Compound	Symmetry	Case	Method	Remark	Result	measured
open-framework Si (Si24)	-	substitutional Ti (site 3 of 3), 1 of 36 replaced	r²SCAN	-	energy of substitution 2.07 eV	-
indium chloride (InCl3)	C2/m	-	BEEF-vdW	-	mean atomic volume 29.1 Å³/atom	-
ScGaAl2N4	Cmmm	neutral Al-on-Ga antisite, 32-atom cell, from the pure elements	HSE	doubtful: it includes the strain energy of another functional's geometry	formation energy E_f -2.61 eV	-
Ba4GeBr4	C2/m	(010) surface, 9.5 Å film	rev-vdW-DF2	-	calculated lowest direct bandgap 0.345 eV	-
NaP2SbS6	P2_1	As atom occupying a S lattice site (site 5 of 6), 1 of 24 replaced	r²SCAN	-	lattice constant a 6.591 angstrom; b-axis length 7.721 angstrom; lattice parameter c 9.400 angstrom; ⟨dNN⟩ at the dopant site 2.304 angstrom; volumetric strain based on volume per atom 0.705 %	-
parkerite-type Bi2Ni3Se2	-	Pd atom occupying a Ni lattice site (site 1 of 3), 1 of 12 replaced	r²SCAN	-	energy of substitution -0.26 eV	-
strontium calcium iridium oxide (Sr3CaIrO6)	R-3c	N atom occupying an O lattice site, 1 of 24 replaced	r²SCAN	doubtful: the cells may differ in a second way, such as a distortion that only some of them made, so their differences needn't come from the stated change	calculated largest energy gap near the Fermi level 1.712 eV; calculated energy separation between the highest filled and lowest empty states 0.196 eV	-
Mo2STe3	Pmn21	-	rev-vdW-DF2	-	mean atomic volume 23.6 Å³/atom	-
Si6C5Ge	Pm	-	HSEsol	-	electronic density of states near the Fermi level (within about 0.4 eV) 0.071 states/eV per atom	-
hafnium vanadium carbide (Hf4VC5)	-	(001) film, approximately 11 Å thick, {100} in cubic notation, with germanium replacing the outermost carbon	HSE	-	electron work function 4.17 eV	-
indium phosphide (InP)	-	-	LDA	-	mean atomic volume 24.9 Å³/atom	volume = 25.03 Å³/atom (diffraction)
SrHfZr2N4	R3m	Mo substituting for Zr (site 2 of 2), 1 in 8	r²SCAN	-	electronic density of states near the Fermi level (within about 0.4 eV) 0.213 states/eV per atom	-
intermetallic W2Rh9Zn	P4/mmm	Li atom occupying a Zn lattice site, 1 of 4 replaced	r²SCAN	-	lattice constant a 3.829 angstrom; lattice parameter c 11.42 angstrom; avg. dopant–NN distance (12 neighbors) 2.727 angstrom; volumetric strain based on volume per atom -0.186 %	-
lithium calcium magnesium chloride (Li2CaMgCl6)	R3	Zn atom occupying a Mg lattice site, 1 of 4 replaced	DSH	-	calculated largest energy gap near the Fermi level 8.414 eV; calculated energy separation between the highest filled and lowest empty states 8.414 eV	-
In4CdP4Se	R3m	-	r²SCAN	-	CBM effective mass 0.07 m_0	-
intermetallic TiGaAl	I4_1/amd	Zr atom occupying a Ti lattice site, 1 of 8 replaced	LDA	doubtful: it includes the strain energy of another functional's geometry	energy of substitution -0.13 eV	-